Calculated properties

* Nb5WCo4 in P4/mmm: PET-OMat-S (machine-learned potential) (remark: doubtful: it relaxed to a cell whose proportions differ from the given one's by over 8%) Hill shear modulus 51.99 GPa, aggregate Young's modulus Y (VRH) 142.0 GPa, elastic stiffness coefficient c11 254.9 GPa, elastic stiffness coefficient c12 149.1 GPa, elastic stiffness coefficient c13 148.2 GPa, elastic stiffness coefficient c33 199.0 GPa
* Cd4Hg2SeTe5 in Cm, external pressure of 2 GPa: hybrid DFT (HSE06) V/N 32.8 A^3/atom
* wolframite-type nickel(II) tungstate, parallel spins: HSEsol calculated energy gap 3.06 eV; vs measured: NiWO4 (wolframite, P2/c): band gap = 2.97 eV
* GeS2 in I-42d, +3% uniaxial strain along [001], other dimensions held: SCAN calculated direct band gap 3.039 eV
* Al2Ge3 in Fmmm: TM DOS within ~0.2 eV of EF 0.455 states/eV per atom
* Mg2HfAu2Ga2 in R-3m: LAK calculated energy gap 0.00 eV
* ordered CuGa0.5Al0.5Se2 in Ama2: PET-OMat-S (machine-learned potential) V/N 22.5 A^3/atom
* LaCdPS in R-3m, +5.4% shear deformation between [0001] and [1-100]: HSE12 calculated direct band gap 1.674 eV
* CaZnSiGeN4 in I-4, -1% biaxial strain in the (001) plane: hybrid DFT (HSE06) calculated energy gap 3.71 eV
* Cs2LiIrO6 in Fm-3m: DFT (r2SCAN) calculated energy gap 0.59 eV
* BaCu2SnS4 (copper barium tin sulfide) in I222, external pressure of 4 GPa: hybrid DFT (HSE06) calculated energy gap 1.74 eV; vs measured: BaCu2SnS4 (P31) at ambient pressure: band gap = 1.9 eV
* MgPb3S2SeTe in I4mm, uniaxial [110] strain of +0.8%: DFT (r2SCAN) mean ε_trans -0.267 %
* VIr2Co in Pmmn: DFT-PBEsol formation energy from the elements -0.40 eV/atom
* RuRhP in F-43m: PET-OMat-S (machine-learned potential) lowest q = 0 optical phonon frequency ν_opt (minus sign if imaginary) 201.6 1/cm
* Pt3Ni3Ge4 in Cm, external pressure of 10 GPa: DFT-PBEsol DOS within ~0.2 eV of EF 0.394 states/eV per atom
* Li2Si3O7 (lithium trisilicate) in Pbcm, uniaxial [100] strain of +1.6%: r2SCAN+rVV10 effective mass of electrons 0.55 m_0
* NbSn2Se2S4 in C2/m: DFT (LDA) calculated energy gap 0.00 eV
* Sn3PtS8 in P-3m1: vdW-DF2 V/N 24.4 A^3/atom
* CuAgIn2S3Te in Cm: DFT (r2SCAN) (remark: doubtful: the gap is so narrow that the bands may be inverted) effective mass of electrons 0.07 m_0
* InAs (indium(III) arsenide) in P-6m2: DFT (r2SCAN) (remark: doubtful: the k-mesh, or the interpolation on it, may be too coarse) average nearest-neighbor distance ⟨dNN⟩ 3.090 Å, lattice constant a 3.090 Å, c 5.457 Å
* BeZn3Se4 in P-43m, uniaxial [001] strain of +3%: DFT-PBEsol harmonic mean of the directional hole effective masses 0.304 m_0, energy difference ΔE with respect to the unstrained lattice 3.596 meV atom⁻¹, uniaxial stress σ (positive in tension) 1.885 GPa
* Rb4CdCo3F12 in P1: PBE+U net magnetic moment μ 0.45 μ_B/atom
* In2Al4P3Sb3 in P-4m2, using the Ga2Al4P3Sb3 cell parameters: hybrid DFT (HSE06) calculated energy gap 1.09 eV
* KTaO3 (potassium tantalum oxide) in Pm-3m: DFT-PBEsol compression modulus 203 GPa; vs measured: bulk modulus = 230 GPa
* In2B2N3As in R3m: PET-OMAD-S (machine-learned potential) formation energy from the elements 0.03 eV/atom
* Hf2CoIn in P4/mmm, spins ferromagnetic: hybrid DFT (HSE06) calculated energy gap 0.00 eV
* NaAg3HfS4 in P-43m: MACE-MPA-0 (machine-learned potential) V/N 26.1 A^3/atom
* Sr2Zn2As3 in C2/m: SevenNet-l3i5 (machine-learned potential) formation energy from the elements -0.81 eV/atom
* Cs2TiWN4 in I-4: MS-PBEl (remark: doubtful) V/N 20.8 A^3/atom
* hexagonal germanium oxide, uniaxial [1-100] strain of -0.75%: DFT-PBEsol V/N 13.6 A^3/atom; vs measured: unstrained GeO2 (P3121): volume = 13.54 Å³/atom (298 K, diffraction)
* Rb2AgHoF6 in I4/m, using the Rb2NaHoF6 cell parameters: CAM-B3LYP net magnetic moment μ 0.40 μ_B/atom
* CrAu3 in P6_3/mmc, parallel spins: DFT-PBEsol DOS within ~0.4 eV of EF 0.645 states/eV per atom, spin polarisation in the vicinity of the Fermi level 33.08 %, maximum local spin moment 3.589 μ_B